First-principles data

When Sc3BN4 [P3m1, #156] is calculated with r2SCAN, the mean atomic volume is 13 Å³ per atom.
We ran PBE+U on KNaCrF6 [P63mc, #186] and found that its mean atomic volume is 15 Å³ per atom.
When In4PAs2Sb [Aem2, #39] is calculated with GFN1-xTB (tight binding), the mean atomic volume is 29 Å³ per atom.
When Sc12MnCoTe4 [P-62m] (at 6 GPa) is calculated with SevenNet-l3i5 (machine-learned potential), the mean atomic volume is 20 Å³ per atom.
We ran PBE on TiZr2Se6 [Immm, #71] and found that its mean atomic volume is 23 Å³ per atom.
We ran PBEsol on wurtzite AlN [P63mc] and found that its mean atomic volume is 10 Å³ per atom. In experiments on it, the volume is 10.43 Å³/atom (diffraction).
We ran PBEsol on vacancy-ordered double perovskite rubidium hexabromostannate (under biaxial strain of -1.5% in the (001) plane) and found that its mean atomic volume is 33 Å³ per atom.
When ordered In0.5Ga0.5Te [I222, #23] (under 4 GPa pressure) is calculated with MACE-MPA-0 (machine-learned potential), the mean atomic volume is 27 Å³ per atom.
We ran rVV10 on tin monoxide (SnO) [Pmn21, #31] and found that its mean atomic volume is 20 Å³ per atom. In the lab, SnO (P4/nmm) shows a volume of 18.13 Å³/atom (296 K, diffraction).
We ran PBE on R8 germanium and found that its mean atomic volume is 22 Å³ per atom. Measurements on Ge (Fd-3m) find a volume of 22.64 Å³/atom (298 K, diffraction).
We ran PBEsol on ErZnPb [F-43m, #216] (under biaxial strain of -3% in the (001) plane) (remark: not the ground state) and found that its mean atomic volume is 24 Å³ per atom.
When ordered W0.125Mo0.875N [P-6m2, #187] (-3% strain applied along the [1-100] axis) is calculated with MACE-MPA-0 (machine-learned potential), the mean atomic volume is 10 Å³ per atom.
When Hf3VO8 [Pmmm] is calculated with MACE-MPA-0 (machine-learned potential), the mean atomic volume is 11 Å³ per atom.
When InGa2Al2Sb5 [Cm] is calculated with PET-OMAD-S (machine-learned potential), the mean atomic volume is 30 Å³ per atom.
When ordered Ge0.625Sn0.375 [P3m1, #156] is calculated with PET-OMat-S (machine-learned potential), the mean atomic volume is 29 Å³ per atom.
When ordered Ge0.1Si0.9 [I-4m2, #119] is calculated with GFN1-xTB (tight binding), the mean atomic volume is 22 Å³ per atom.
We ran PBEsol on TiSnO4 [C2] and found that its mean atomic volume is 24 Å³ per atom.
When Cu [Fm-3m] (-0.8% biaxial strain in the (001) plane) is calculated with PBE, the mean atomic volume is 12 Å³ per atom. When unstrained Cu (Fm-3m) is measured, the volume is 11.81 Å³/atom (diffraction).
We ran PBE on CoAgZn2 [P4/mmm] and found that its mean atomic volume is 14 Å³ per atom.
We ran PBE on rock-salt titanium nitride [Fm-3m, #225] and found that its mean atomic volume is 10 Å³ per atom. As measured, it has a volume of 9.51 Å³/atom (diffraction).
We ran r2SCAN on AlGa2Sb3 [P3m1, #156] and found that its mean atomic volume is 29 Å³ per atom.
When LuAP (LuAlO3) [P63/mmc, #194] is calculated with PET-OMat-S (machine-learned potential), the mean atomic volume is 11 Å³ per atom.
When ordered In0.5Al0.5Sb [P-4m2, #115] is calculated with PET-OMat-S (machine-learned potential), the mean atomic volume is 33 Å³ per atom.
When boron nitride (BN) [F-43m, #216] is calculated with PET-MAD-S 1.6 (machine-learned potential), the mean atomic volume is 6 Å³ per atom. In the lab, BN (F-43m) shows a volume of 5.91 Å³/atom (diffraction).
We ran r2SCAN on Ag5CuSn2 [Pm, #6] (-1% strain applied along the [010] axis) and found that its mean atomic volume is 18 Å³ per atom.
When SiCO4 [C2221] is calculated with MACE-MPA-0 (machine-learned potential), the mean atomic volume is 11 Å³ per atom.
We ran PET-OMAD-S (machine-learned potential) on HfZr2TiN4 [P2/m] (+1.2% biaxial strain in the (001) plane) and found that its mean atomic volume is 11 Å³ per atom.
We ran PBE on GeZr2O6 [C2] and found that its mean atomic volume is 21 Å³ per atom.
We ran SevenNet-0 (machine-learned potential) on NbTiCo4 [F-43m, #216] and found that its mean atomic volume is 13 Å³ per atom.
When η-Cu2In [P63/mmc, #194] is calculated with MACE-MPA-0 (machine-learned potential), the mean atomic volume is 16 Å³ per atom.
We ran LAK on ordered AlAs0.25Sb0.75 [Cmmm, #65] (under 6 GPa pressure) and found that its mean atomic volume is 20 Å³ per atom.
We ran PBEsol on BAlAsSb [R3m, #160] and found that its mean atomic volume is 21 Å³ per atom.